Calculated properties

zinc-blende GaN (F-43m) (+1.5% uniaxial strain along [111]) was studied in Stillinger-Weber (force field) (remark: without LO-TO splitting), where its highest phonon wavenumber at q = 0 (without LO–TO splitting) equals 862 cm-1. When unstrained GaN (F-43m) is measured, the highest zone-centre phonon is 552 cm⁻¹. Within PBE, PbCaO₂ (P6̄m2) (remark: without LO-TO splitting) is found to have a highest phonon wavenumber at q = 0 (without LO–TO splitting) of 444 cm-1. Within PET-OMat-S (machine-learned potential), SnSi₃ (P3m1) (at a pressure of 2 GPa) (remark: without LO-TO splitting) is found to have a highest phonon wavenumber at q = 0 (without LO–TO splitting) of 458 cm-1. rock-salt ZrN (Fm-3m) (+1.5% biaxial strain in the (001) plane) was studied in vdW-DF2 (remark: without LO-TO splitting), where its highest phonon wavenumber at q = 0 (without LO–TO splitting) equals 441 cm-1. Within PET-OMat-S (machine-learned potential), YSc₃InN₅ (R3m) (remark: without LO-TO splitting) is found to have a highest phonon wavenumber at q = 0 (without LO–TO splitting) of 607 cm-1. Ti2InC (P63/mmc) was studied in r²SCAN (remark: without LO-TO splitting), where its highest phonon wavenumber at q = 0 (without LO–TO splitting) equals 632 cm-1. In₆P₅As (C222) ((001)-plane biaxial strain: -2.4%) was studied in r²SCAN (remark: without LO-TO splitting), where its highest phonon wavenumber at q = 0 (without LO–TO splitting) equals 342 cm-1. Within PET-OMAD-S+D3(BJ) (machine-learned potential), Zn3STe2 (P3m1) (remark: without LO-TO splitting) is found to have a highest phonon wavenumber at q = 0 (without LO–TO splitting) of 314 cm-1. CuInF₄ (C2/m) ((001)-plane biaxial strain: -2.4%) was studied in PET-OMat-S+D3(BJ) (machine-learned potential) (remark: without LO-TO splitting), where its highest phonon wavenumber at q = 0 (without LO–TO splitting) equals 437 cm-1. Within MACE-MPA-0 (machine-learned potential), Ga₃Al₂P₃Bi₂ (R3m) (remark: without LO-TO splitting) is found to have a highest phonon wavenumber at q = 0 (without LO–TO splitting) of 417 cm-1. Within PET-OMat-S (machine-learned potential), Ir₃PtNiSi₅ (P4mm) (remark: without LO-TO splitting) is found to have a highest phonon wavenumber at q = 0 (without LO–TO splitting) of 412 cm-1. Within PBE, CsTi2P2 (I4/mmm) (remark: without LO-TO splitting) is found to have a highest phonon wavenumber at q = 0 (without LO–TO splitting) of 380 cm-1. BiAlO3 (P3m1) was studied in SevenNet-0+D3(BJ) (machine-learned potential) (remark: without LO-TO splitting), where its highest phonon wavenumber at q = 0 (without LO–TO splitting) equals 730 cm-1. Within PBE, a two-dimensional crystal of AgGaSSe (in the InGaSSe lattice) (remark: without LO-TO splitting) is found to have a highest phonon wavenumber at q = 0 (without LO–TO splitting) of 291 cm-1. Within SCAN, zinc blende magnesium sulfide (+1.5% strain applied along the [111] axis) (remark: without LO-TO splitting) is found to have a highest phonon wavenumber at q = 0 (without LO–TO splitting) of 336 cm-1. When unstrained MgS (Fm-3m) is measured, the highest zone-centre phonon is 240 cm⁻¹ (infrared spectroscopy). Within LDA, δ-tungsten mononitride (P6̄m2) (remark: without LO-TO splitting) is found to have a highest phonon wavenumber at q = 0 (without LO–TO splitting) of 496 cm-1. Within PET-OMat-S (machine-learned potential), W₆CdPbSe₆ (P6̄) (remark: without LO-TO splitting) is found to have a highest phonon wavenumber at q = 0 (without LO–TO splitting) of 229 cm-1. aluminum antimonide (+0.8% strain applied along the [110] axis) was studied in PET-MAD-S 1.6 (machine-learned potential) (remark: without LO-TO splitting), where its highest phonon wavenumber at q = 0 (without LO–TO splitting) equals 305 cm-1. When unstrained AlSb (F-43m) is measured, the highest zone-centre phonon is 319 cm⁻¹ (infrared reststrahlen reflectivity). Within SevenNet-l3i5 (machine-learned potential), YCd4SbO4 (P4/mmm) (remark: without LO-TO splitting) is found to have a highest phonon wavenumber at q = 0 (without LO–TO splitting) of 420 cm-1. Within PET-OMat-S (machine-learned potential), Mo4PtNi3 (P4/mmm) (remark: without LO-TO splitting) is found to have a highest phonon wavenumber at q = 0 (without LO–TO splitting) of 221 cm-1. Within r²SCAN, CdHgSSe (R3m) (-1.5% uniaxial strain along [0001], other dimensions held) (remark: without LO-TO splitting) is found to have a highest phonon wavenumber at q = 0 (without LO–TO splitting) of 263 cm-1. Within r²SCAN, KNaAl₂Te₄ (I422) ([001] axis strained by +3%, remaining dimensions unchanged) (remark: without LO-TO splitting) is found to have a highest phonon wavenumber at q = 0 (without LO–TO splitting) of 333 cm-1. CsH₂PO₃Te (Cm) was studied in MACE-MPA-0 (machine-learned potential) (remark: without LO-TO splitting), where its highest phonon wavenumber at q = 0 (without LO–TO splitting) equals 2919 cm-1. Within PBEsol, KSrCO3F (P-6m2) (+4.5% uniaxial strain along [0001]) (remark: without LO-TO splitting) is found to have a highest phonon wavenumber at q = 0 (without LO–TO splitting) of 1431 cm-1.